Simulation summary

Ta3W2C5 in I4/mmm, under 6 GPa by DFT (PBE) → relative volume change -1.696 %
FeNiB2 in I-4m2, biaxially strained by -3.6% in the (001) plane, cell otherwise fixed by PET-OMat-S (machine-learned potential) → strain energy per atom 40.27 meV per atom, mean in-plane stress (negative in compression) -24.99 GPa
CaS2 in I4/mmm by r2SCAN meta-GGA → calculated density 2.376 g/cm3, average nearest-neighbour interatomic distance 2.399 Å, length of lattice vector a 3.813 Å, unit-cell edge length c 10.02 Å, mean radius of the first coordination shell around the sulfur site 2.147 Å
AgHgAsS3 in Cc, +1% isotropic strain within the (001) plane by HSE06@PBE → calculated band gap 2.01 eV [measured: unstrained AgHgAsS3 (Cc): band gap = 1.9 eV (powder)]
ordered Hf0.75Zr0.25Se2, two-dimensional crystal, under an in-plane biaxial strain of +0.75% by CHGNet 0.3.0 (machine-learned potential) → strain energy per atom 0.563 meV per atom, mean in-plane stress (σxx + σyy)/2 (negative in compression) 0.234 N/m
orthorhombic SiS2 in Ibam, at 8 GPa by PBE+D3(BJ) → hole effective mass (harmonic mean over directions) 0.836 m_0
ordered Hg0.5Zn0.5S in P63mc, ε = +2.4% along [11-20], all other strain components zero by r2SCAN meta-GGA (remark: without LO-TO splitting) → top zone-centre optical mode 323 cm^-1
KLaTi2O6 in Amm2, -2% biaxial strain in the (001) plane by DFT (PBEsol) → maximum first-shell bond length around oxygen 1.977 Å, strain component in the direction normal to (001) 1.462 %
TaSe2, two-dimensional crystal, under an in-plane biaxial strain of +2.4% by PET-OMAD-S (machine-learned potential) → strain energy per atom 13.20 meV per atom, mean in-plane stress (σxx + σyy)/2 (negative in compression) 2.527 N/m
Th3Al2 in P4/mbm, -1.5% biaxial strain in the (001) plane by PET-MAD-S 1.6 (machine-learned potential) (remark: without LO-TO splitting) → top zone-centre optical mode 306 cm^-1
mawbyite (H2PbFe2As2O10) by DFT (PBE) → mean density of states in a window of roughly ±0.4 eV centred on EF 0.265 states/eV per atom, spin polarization near the Fermi level -18.49 %, maximum local spin moment 3.859 μ_B
MgZnIn4O8 in F-43m by MACE-MPA-0 (machine-learned potential) → volume 13.2 Å³/atom
Ta3Mn3Sb2 in Pmm2, +2.4% biaxial strain in the (010) plane by vdW-DF-cx → mean density of states in a window of roughly ±0.2 eV centred on EF 0.699 states/eV per atom, spin polarization near the Fermi level 26.31 %, maximum local spin moment 2.444 μ_B
Sc3AlO6 in Cm, +1.6% uniaxial strain parallel to [010] by DFT (PBE) → average electron effective mass 1.69 m_0
PdAg2Cu3Sn2 in Pm by PET-MAD-S 1.6 (machine-learned potential) (remark: without LO-TO splitting) → top zone-centre optical mode 186 cm^-1
CsCl-type CoAl by DFT (PBE) → length of lattice vector a 2.851 Å, calculated density 6.157 g/cm3, average nearest-neighbour interatomic distance 2.469 Å [measured: a = 2.85 Å (CsCl type), density = 6.14 g/cm³ (B2, from lattice parameters)]
MgCdGe2P4 in I-4, +2.4% isotropic strain within the (001) plane by DFT (PBEsol) → volume 22.3 Å³/atom
Ni9Al2Ge in P-3m1 by vdW-DF2 (remark: doubtful) → mean density of states in a window of roughly ±0.4 eV centred on EF 0.763 states/eV per atom, spin polarization near the Fermi level -24.34 %
MnRhCd2 in Fm-3m, under 6 GPa by SevenNet-0 (machine-learned potential) → volume 16.3 Å³/atom
KAlTe2 in P3m1, on the lattice of AgAlTe2 by DFT (PBEsol) → average nearest-neighbour interatomic distance 2.560 Å, average distance from the K site to its 4 nearest neighbors 2.904 Å
HfTaSi4 in F222 by PET-OMat-S (machine-learned potential) → VRH shear modulus G 106.2 GPa, VRH Young's modulus 260.9 GPa
IrWO5 in Amm2, +2% uniaxial strain parallel to [010] by r2SCAN meta-GGA → volume 13.2 Å³/atom
As in Im-3m, at 0.5 GPa by DFT (PBE) → compression modulus 88 GPa [measured: As (R-3m) at ambient pressure: bulk modulus = 59 GPa]
VCoB2 in I-4m2, under 7.5 GPa by DFT (PBE) → calculated band gap 0.00 eV